Crystal  Space group  Case  Method  Remark  Result  measured
At1 F1 Pb1  P4/nmm, #129  -  hybrid DFT (HSE06)  -  calculated band gap 2.26 eV  -
MoSi2-type Au2Al  I4/mmm  (101) surface, 15.6 Å film  vdW-DF  -  density of electronic states g(E) within roughly 0.2 eV on either side of the Fermi level 0.230 states/eV per atom  -
Ag2 I4 Te1  I4/m, #87  -  DFT (r2SCAN)  -  V/N 37.3 Å³ per atom  -
Y4Sb3S  Cmmm  neutral Y interstitial, 32-atom cell, from the pure elements  r²SCAN+SOC  doubtful: it includes the strain energy of another functional's geometry  ΔE_f 3.48 eV  -
Al3 As8 In5  Cm, #8  neutral vacant As site (Va_As) (site 7 of 8), relative to the pure elements, supercell of 32 atoms  DFT (r2SCAN)  -  ΔE_f 2.94 eV  -
ilmenite-type MgGeO3  R-3  -  DFT (r2SCAN)  -  reflectance R at λ = 589 nm 8.809 %; optical constant n at 589 nm 1.844; imaginary refractive index (589 nm) 0.000; optical constant n at 193 nm 2.147; imaginary refractive index (193 nm) 0.267; E_onset (α = 10 μm⁻¹) 5.765 eV  MgGeO3 (phase not stated): refractive index = 1.759 (at 589 nm, greatest principal value)
Ti2Ge  P-62m  (10-10) surface, 17.9 Å film  CHGNet 0.3.0 (machine-learned potential)  -  surface energy 1.32 J m-2  -
Ge1 P1 Pd2 Sr1  I4mm, #107  -  DFT (r2SCAN)  -  density of electronic states g(E) within roughly 0.4 eV on either side of the Fermi level 0.452 states/eV per atom  -
Fe2 Mn1 Ni2 Pt1 (110) surface  P4mm, #99  7.4 Å thick film  hybrid DFT (HSE06)  not the ground state  work function 4.52 eV  -
Ag1 Ca2 Ga6 Sn1  C222, #21  Ba incorporated on the Ca sublattice (Ba_Ca), sublattice concentration 1/6  DFT (PBEsol)  -  density of electronic states g(E) within roughly 0.4 eV on either side of the Fermi level 0.262 states/eV per atom  -
Au1 Ba2  I4/mmm, #139  neutral vacant Au site (Va_Au), supercell of 27 atoms, under barium-rich conditions  DFT (r2SCAN)  -  ΔE_f 0.17 eV  -
Ag2 Fr2 Hf1 Se4  C2, #5  Pt incorporated on the Ag sublattice (Pt_Ag) (site 1 of 2), sublattice concentration 1/8  DFT (PBEsol)  -  net spin magnetisation per cell 1 μ_B; highest spin moment of any atom 0.381 μ_B  -
Al6 Ca1 Pd4  P6̄m2, #187  -  HSEsol  -  density of electronic states g(E) within roughly 0.4 eV on either side of the Fermi level 0.287 states/eV per atom  -
antiferrodistortive strontium titanium oxide  -  -  DD-RSH-CAM  -  calculated width of the largest electronic gap close to E_F 4.429 eV; calculated occupied-unoccupied gap 4.429 eV  band gap = 3.26 eV (perovskite, single crystal, 3 K, optical absorption)
As1 In3 Sb2  Cm, #8  neutral As antisite on the Sb site (As_Sb) (next to 5 In and 1 Sb), 24 atoms per supercell  hybrid DFT (HSE06)  -  density of electronic states g(E) within roughly 0.4 eV on either side of the Fermi level 0.293 states/eV per atom  -
La3CrAl3Ge2  P31m  neutral Cr-on-Al antisite, 27-atom cell  hybrid DFT (HSE06)  -  density of electronic states g(E) within roughly 0.4 eV on either side of the Fermi level 0.283 states/eV per atom; spin polarization near the Fermi level -3.17 %; net spin magnetisation per cell 14.32 μ_B; highest spin moment of any atom 3.945 μ_B  -
beta-iron disilicide  -  -  PBEsol+DMFT  -  maximum long-time d-shell magnetic moment in the paramagnetic phase 0.065 μ_B; largest unscreened (instantaneous) d-shell local moment 1.556 μ_B  -
Al3 As1 In1 Sb3 (010) surface  Cm, #8  4.3 Å thick film  DFT (r2SCAN)  -  EA 3.62 eV  -
Ga8Al3  C2/m  neutral Ga vacancy (site 2 of 4), 44-atom cell  DFT (PBEsol)  -  density of electronic states g(E) within roughly 0.4 eV on either side of the Fermi level 0.384 states/eV per atom  -
Hf1 Ir1 Rh2  P4/mmm, #123  Co incorporated on the Rh sublattice (Co_Rh), sublattice concentration 1/16  DFT (PBEsol)  -  density of electronic states g(E) within roughly 0.4 eV on either side of the Fermi level 0.882 states/eV per atom; spin polarization near the Fermi level -2.06 %  -
FeSeO4  Pmn21  -  PBEsol+DMFT  not the ground state  maximum long-time d-shell magnetic moment in the paramagnetic phase 3.861 μ_B; largest unscreened (instantaneous) d-shell local moment 3.881 μ_B  -
Cr3 Ge2 V3 (101̄0) surface  R32, #155  3.8 Å thick film  DFT (PBEsol)  -  work function 4.34 eV  -
Cu1 Hf1 Ti1 (100) surface  P4/nmm, #129  7.6 Å thick film  DFT (r2SCAN)  -  surface energy 2.24 J m-2  -
Au1 Fe1 Zn1  P4/nmm, #129  -  r²SCAN+rVV10  -  total magnetic moment per atom 0.88 μ_B/atom  -